DFT results

crystal & symmetry & system & expt. & theory & remark & result \\
\hline
tetragonal Ru5MnSi4 & P4/mmm, #123 & - & - & DFT-PBEsol & not the ground state & total magnetic moment per atom 0.35 Bohr magnetons per atom \\
monoclinic MnGeSe4 & C2/m, #12 & spins alternating (110) planes & - & r²SCAN+rVV10 & - & volume 22.2 Å3/atom \\
monoclinic Mo3SnSSe7 & Pm, #6 & on the lattice of VMo3SSe7 & - & r²SCAN-L & - & density of electronic states g(E) within roughly 0.4 eV on either side of the Fermi level 0.211 states/eV per atom \\
Li5PS4Cl2 & Amm2 & - & - & DFT-PBEsol & - & reciprocal of the direction-averaged inverse hole effective mass 1.363 mₑ \\
triclinic Li2RbCsGeO4 & P-1, #2 & - & - & DFT (r2SCAN) & - & electron band mass 0.43 mₑ \\
trigonal ZnHg2Cd3S6 & P3m1, #156 & - & - & MACE-MPA-0 (machine-learned potential) & - & VRH shear modulus G 15.95 GPa; polycrystalline Young's modulus (Hill) 43.34 GPa; elastic tensor component C11 70.92 GPa; elastic tensor component C12 42.72 GPa; elastic tensor component C13 35.43 GPa; elastic tensor component C33 93.73 GPa \\
orthorhombic Ni4PtFe3 & Pmmm, #47 & +1% uniaxial strain along [100] & - & WC & - & total magnetic moment per atom 1.36 Bohr magnetons per atom \\
chalcopyrite silver aluminum ditelluride & - & +3% biaxial strain in the (100) plane & - & PET-MAD-S 1.6+D3(BJ) (machine-learned potential) & - & energy relative to the unstrained structure 7.269 meV per atom; half-trace of the in-plane stress tensor (compression negative) 1.283 GPa \\
LaCoSiP & P4/nmm & - & - & DFT (r2SCAN) & - & mass density 5.622 g/cc; average nearest-neighbor distance 2.442 angstrom; length of lattice vector a 4.123 angstrom; c-axis length 8.928 angstrom; mean bond length between the Co site and its 4 nearest neighbours 2.280 angstrom \\
Pt2CoNiAl6 & Pm & +4.5% biaxial strain in the (001) plane & - & PET-OMat-S (machine-learned potential) & - & energy relative to the unstrained structure 43.45 meV per atom; half-trace of the in-plane stress tensor (compression negative) 9.766 GPa \\
rhombohedral Na3LaSe3 & R-3, #148 & - & - & PET-OMAD-S (machine-learned potential) & - & volume 28.7 Å3/atom \\
orthorhombic Ni4In & Immm, #71 & - & - & BEEF-vdW & - & total magnetic moment per atom 0.27 Bohr magnetons per atom \\
orthorhombic InBiCa2S5 & Cmc21, #36 & - & - & AM05 & - & calculated minimum vertical band gap 1.844 eV \\
rhombohedral MoTi3N4 & R-3m, #166 & +3% biaxial strain in the (0001) plane & - & DFT (LDA) & - & density of electronic states g(E) within roughly 0.2 eV on either side of the Fermi level 0.512 states/eV per atom \\
tetragonal Ni6SnCo & P4/mmm, #123 & - & - & MACE-MPA-0 (machine-learned potential) & - & elastic tensor component C44 111.1 GPa; Poisson's ratio (Hill) 0.300; longitudinal sound velocity vl (polycrystalline) 5.726 km s⁻¹; polycrystalline transverse sound velocity 3.058 km s⁻¹; θD^el 445.3 K \\
MgZnTe2 & P3m1 & - & - & PET-OMat-S (machine-learned potential) & - & volume 32.0 Å3/atom \\
rhombohedral BiHgNaCs & R3m, #160 & - & - & DFT (r2SCAN) & - & mass density 5.689 g/cc; average nearest-neighbor distance 3.342 angstrom; length of lattice vector a 5.311 angstrom; c-axis length 20.27 angstrom; mean bond length between the Hg site and its 6 nearest neighbours 3.218 angstrom \\
orthorhombic Ga6Fe5Mn & Immm, #71 & - & - & hybrid DFT (HSE06) & not the ground state & calculated band gap 0.00 eV \\
rhombohedral Sn2TiTe6 & R-3, #148 & R3 order with 67% unlike pairs & - & r²SCAN+D3(BJ) & - & calculated band gap 0.00 eV \\
monoclinic Cu2PtPdO4 & P2/m, #10 & -3% uniaxial strain along [001], other dimensions held & - & optB88-vdW & - & calculated band gap 0.00 eV \\
orthorhombic AgCNS & - & +3% biaxial strain in the (001) plane, other dimensions held & AgCNS (C2/c): band gap = 3.4 eV (powder, nanostructure, diffuse reflectance) & hybrid DFT (HSE06) & - & calculated band gap 3.48 eV \\
tetragonal Sb2InSn & P4/mmm, #123 & - & - & DFT-PBEsol & without LO-TO splitting & highest Γ-point phonon frequency 129 cm^-1 \\
rhombohedral PtSnNbTe6 & R3, #146 & +2% biaxial strain in the (0001) plane & - & HISS & - & density of electronic states g(E) within roughly 0.2 eV on either side of the Fermi level 0.340 states/eV per atom \\
ScHf3C2Te2 & P-3m1 & P-3m1 order with 0% unlike pairs & - & rMS-RPBEl & doubtful: it includes the strain energy of another functional's geometry & heat of formation -0.90 eV atom⁻¹ \\